First-principles data

Q: What does r²SCAN give for Li7Cu2N3 (R-3m)?
A: The K/G is 1.60, the longitudinal acoustic velocity is 6.82 km/s, the transverse speed of sound is 3.98 km/s, the average sound speed v_avg is 4.42 km/s, the TD is 597 K and the glass limit of κ_lat is 1.7 W/(m K).

Task: estimate the r²SCAN result for TaCrIr2 (P4/mmm) (remark: metallic, and in good metals electrons carry most of the heat).
Answer: K/G 1.88, longitudinal acoustic velocity 5.19 km/s, transverse speed of sound 2.90 km/s, average sound speed v_avg 3.22 km/s, TD 391 K and glass limit of κ_lat 1.0 W/(m K)

Q: What does r²SCAN give for Ti₆InAl₅ (Immm) (remark: metallic, and in good metals electrons carry most of the heat)?
A: The K/G is 1.46, the longitudinal acoustic velocity is 6.87 km/s, the transverse speed of sound is 4.11 km/s, the average sound speed v_avg is 4.54 km/s, the TD is 531 K and the glass limit of κ_lat is 1.3 W/(m K).

Task: estimate the r²SCAN result for La5Ag4Ga (P4/mmm) (remark: metallic, and in good metals electrons carry most of the heat).
Answer: K/G 3.13, longitudinal acoustic velocity 3.28 km/s, transverse speed of sound 1.55 km/s, average sound speed v_avg 1.75 km/s, TD 172 K and glass limit of κ_lat 0.39 W/(m K)

Q: What does r²SCAN give for Mo3Cr3Ge2 (Pmm2) (remark: metallic, and in good metals electrons carry most of the heat)?
A: The K/G is 1.52, the longitudinal acoustic velocity is 5.97 km/s, the transverse speed of sound is 3.53 km/s, the average sound speed v_avg is 3.91 km/s, the TD is 483 K and the glass limit of κ_lat is 1.2 W/(m K).

Task: estimate the r²SCAN result for VFe₄Co (P4/mmm) (remark: metallic, and in good metals electrons carry most of the heat).
Answer: K/G 1.74, longitudinal acoustic velocity 6.14 km/s, transverse speed of sound 3.50 km/s, average sound speed v_avg 3.89 km/s, TD 508 K and glass limit of κ_lat 1.4 W/(m K)

Task: estimate the r²SCAN+rVV10 result for C₅H₁₀N₂O₂ (P2₁/c).
Answer: K/G 2.49, longitudinal acoustic velocity 4.19 km/s, transverse speed of sound 2.14 km/s, average sound speed v_avg 2.40 km/s, TD 350 K and glass limit of κ_lat 1.1 W/(m K)

Q: What does r²SCAN give for Rh₄IrPt₃ (C2/m) (remark: metallic, and in good metals electrons carry most of the heat)?
A: The K/G is 2.08, the longitudinal acoustic velocity is 5.27 km/s, the transverse speed of sound is 2.85 km/s, the average sound speed v_avg is 3.18 km/s, the TD is 390 K and the glass limit of κ_lat is 1.0 W/(m K).

Task: estimate the r²SCAN result for ScRuPtAl (F4̄3m) (remark: metallic, and in good metals electrons carry most of the heat).
Answer: K/G 1.84, longitudinal acoustic velocity 5.65 km/s, transverse speed of sound 3.18 km/s, average sound speed v_avg 3.53 km/s, TD 426 K and glass limit of κ_lat 1.1 W/(m K)

Experimentally, ZrRuP (Pnma) has a Debye temperature of 454 K (calorimetric, low-temperature specific heat).
Q: What does r²SCAN give for o-zirconium ruthenium phosphide (remark: metallic, and in good metals electrons carry most of the heat)?
A: The K/G is 1.92, the longitudinal acoustic velocity is 6.80 km/s, the transverse speed of sound is 3.77 km/s, the average sound speed v_avg is 4.20 km/s, the TD is 504 K and the glass limit of κ_lat is 1.3 W/(m K).

Q: What does r²SCAN+U give for NaMnF₄ (P2₁/c)?
A: The K/G is 2.13, the longitudinal acoustic velocity is 5.17 km/s, the transverse speed of sound is 2.78 km/s, the average sound speed v_avg is 3.10 km/s, the TD is 394 K and the glass limit of κ_lat is 1.1 W/(m K).

Task: estimate the r²SCAN result for Y2PtAgGa4 (Amm2) (remark: metallic, and in good metals electrons carry most of the heat).
Answer: K/G 1.71, longitudinal acoustic velocity 4.69 km/s, transverse speed of sound 2.69 km/s, average sound speed v_avg 2.99 km/s, TD 335 K and glass limit of κ_lat 0.80 W/(m K)

Q: What does r²SCAN give for Au6ZnAl (I4/mmm) (remark: metallic, and in good metals electrons carry most of the heat)?
A: The K/G is 8.91, the longitudinal acoustic velocity is 3.24 km/s, the transverse speed of sound is 1.01 km/s, the average sound speed v_avg is 1.15 km/s, the TD is 135 K and the glass limit of κ_lat is 0.45 W/(m K).

Task: estimate the r²SCAN result for Y₆AgIn₅ (Cmmm) (remark: metallic, and in good metals electrons carry most of the heat).
Answer: K/G 2.34, longitudinal acoustic velocity 3.96 km/s, transverse speed of sound 2.06 km/s, average sound speed v_avg 2.31 km/s, TD 232 K and glass limit of κ_lat 0.51 W/(m K)

Task: estimate the r²SCAN result for Y2IrPdSi4 (Amm2) (remark: metallic, and in good metals electrons carry most of the heat).
Answer: K/G 2.62, longitudinal acoustic velocity 5.42 km/s, transverse speed of sound 2.73 km/s, average sound speed v_avg 3.06 km/s, TD 348 K and glass limit of κ_lat 0.88 W/(m K)

Q: What does r²SCAN give for Ca₂IrAu₃Ga₄ (P4̄m2) (remark: metallic, and in good metals electrons carry most of the heat)?
A: The K/G is 2.85, the longitudinal acoustic velocity is 3.86 km/s, the transverse speed of sound is 1.89 km/s, the average sound speed v_avg is 2.12 km/s, the TD is 235 K and the glass limit of κ_lat is 0.59 W/(m K).